{"formula": "BaPdI4O12", "sg": "P1", "xc": "DFT (r2SCAN)", "theoretical largest Eg near the Fermi energy [eV]": 2.346, "theoretical HOMO-LUMO gap [eV]": 2.346, "experiment": "band gap 1.97 eV (UV-vis diffuse reflectance)"}